| Formula | Symmetry | Case | Theory | Remark | Cell volume per atom [Å³ per atom] | observed |
|---|---|---|---|---|---|---|
| monoclinic Sn4Ge2S3Te3 | P2/m, #10 | - | vdW-DF3-opt2 | - | 27.0 | - |
| trigonal intermetallic Co8NiAg | P3m1, #156 | - | SevenNet-0 (machine-learned potential) | - | 11.8 | - |
| cubic intermetallic Mn4Co8ZnIn3 | Pm-3m, #221 | - | r2SCAN | doubtful | 13.1 | - |
| tetragonal Rh2Sr2GeSi | P4mm, #99 | - | TPSS | - | 23.7 | - |
| hexagonal intermetallic VCo3 | P63/mmc, #194 | biaxially strained by -2% in the (10-10) plane | HSE06 | - | 10.1 | unstrained VCo3 (P6/mmm): volume 11.21 Å³/atom (diffraction) |
| rhombohedral SrCuF6 (strontium copper fluoride) | R-3m, #166 | - | PBEsol | - | 12.3 | - |
| orthorhombic intermetallic HfIrAg | Cmcm, #63 | - | HISS | - | 17.6 | - |
| CdSnS | P3m1 | +2.4% biaxial strain in the (0001) plane | r2SCAN | - | 24.5 | - |